{"compound": "In2Ga3N5", "space_group": "R3m", "method": "PBEsol", "V/N [Å³/atom]": 13.0}
{"compound": "wurtzite CuH", "method": "MACE-MPA-0 (machine-learned potential)", "V/N [Å³/atom]": 8.0, "experiment": "volume = 8.36 Å³/atom (diffraction)"}
{"compound": "Mg2ZnO3", "space_group": "P-3m1", "system": "-2% biaxial strain in the (0001) plane", "method": "rigid-ion Morse (force field)", "V/N [Å³/atom]": 9.1}
{"compound": "HfTi3O8", "space_group": "C2/m", "method": "PET-OMat-S (machine-learned potential)", "V/N [Å³/atom]": 11.2}
{"compound": "Sn4S5Se3", "space_group": "Pm", "system": "Pm order with 46% unlike pairs", "method": "MACE-MPA-0+D3(BJ) (machine-learned potential)", "V/N [Å³/atom]": 23.4}
{"compound": "InGaTe2", "space_group": "P-6m2", "method": "PBE+D3", "V/N [Å³/atom]": 33.9}
{"compound": "Ge3Si", "space_group": "P-3m1", "method": "Tersoff (force field)", "V/N [Å³/atom]": 21.9}
{"compound": "Ta6GeSi", "space_group": "Pm-3", "method": "PBEsol", "V/N [Å³/atom]": 16.5}
{"compound": "wolframite-type FeWO4", "system": "-1.6% uniaxial strain along [001]", "method": "PET-OMat-S (machine-learned potential)", "V/N [Å³/atom]": 11.8, "experiment": "unstrained FeWO4 (P2/c): volume = 11.66 Å³/atom (diffraction)"}
{"compound": "BaSr2Ti3O9", "space_group": "P-3m1", "method": "PBE", "V/N [Å³/atom]": 12.5}
{"compound": "AgIn5Te8", "space_group": "C2", "system": "at 1 GPa", "method": "PBEsol", "V/N [Å³/atom]": 33.0}
{"compound": "TiCo2", "space_group": "P6_3/mmc", "method": "EAM (force field)", "V/N [Å³/atom]": 13.1, "experiment": "TiCo2 (Fd-3m): volume = 12.55 Å³/atom (diffraction)"}
{"compound": "W3MoS8", "space_group": "Pmm2", "system": "-3.6% biaxial strain in the (010) plane", "method": "CHGNet 0.3.0+D3(BJ) (machine-learned potential)", "V/N [Å³/atom]": 17.0}
{"compound": "Zr2Cd", "space_group": "I4/mmm", "method": "PBEsol", "V/N [Å³/atom]": 21.4}
{"compound": "TiV2Si6", "space_group": "C222", "method": "LDA", "V/N [Å³/atom]": 12.7}
{"compound": "Ga2AlP3", "space_group": "Cmc2_1", "system": "+2.4% biaxial strain in the (100) plane", "method": "PET-OMat-S (machine-learned potential)", "V/N [Å³/atom]": 21.7}